DFT-PBEsol gives rock-salt YN a cell volume per atom of 14.3 Å³/atom. In experiments on it, the volume is 14.50 Å³/atom (diffraction).
DFT-PBEsol gives Al2CuAgNi2 (Amm2) a cell volume per atom of 14.9 Å³/atom.
vdW-DF-cx gives GaInSe2 (R3m) a cell volume per atom of 27.5 Å³/atom.
PBE+D3(BJ) predicts that InSbSeTe2 (R3m) (ε_[1-100] = +0.75%, uniaxial) has a cell volume per atom of 29.0 Å³/atom.
DFT-r2SCAN predicts that Pb4InTe5 (I4/mmm) (ε_[100] = -2%, uniaxial) has a cell volume per atom of 33.8 Å³/atom.
PET-OMAD-S (machine-learned potential) gives KRbBrI (P4/mmm) (ε_biax = +3.6% in the (001) plane) a cell volume per atom of 44.6 Å³/atom.
DFT-PBE gives Ti3VSi4 (Pm) (at 5 GPa) a cell volume per atom of 14.1 Å³/atom.
DFT-PBE gives HgCdAsCl (P3m1) a cell volume per atom of 31.7 Å³/atom.
PBE+D3(BJ) gives delta-GaSe (P63mc) a cell volume per atom of 24.5 Å³/atom. As measured, it has a volume of 24.41 Å³/atom (diffraction).
PBE+D3(BJ) gives ReMoS2Se2 (P-6m2) (ε_biax = +1% in the (0001) plane) a cell volume per atom of 18.2 Å³/atom.
PBE+D3(BJ) gives W2S3Se (Cm) (at p = 3 GPa) a cell volume per atom of 17.2 Å³/atom.
GFN1-xTB (tight binding) gives Ni2Co2GeSi3 (Pm) (ε_biax = +3% in the (001) plane) a cell volume per atom of 13.2 Å³/atom.
DFT-PBE predicts that cubic SnK2Br6 (Fm-3m) (ε_biax = -1% in the (110) plane) has a cell volume per atom of 35.1 Å³/atom.
DFT (LDA) gives FeSbAs (Pmn21) (+1% biaxial strain in the (001) plane) a cell volume per atom of 17.0 Å³/atom.
PET-OMat-S (machine-learned potential) predicts that Al2AgCo (P4/mmm) (ε_biax = -2% in the (001) plane) has a cell volume per atom of 14.0 Å³/atom.
PBE+D4 predicts that K2S3 (Cmc21) has a cell volume per atom of 26.8 Å³/atom. Experimentally, K2S3 (Cmc21) has a volume of 27.08 Å³/atom (diffraction).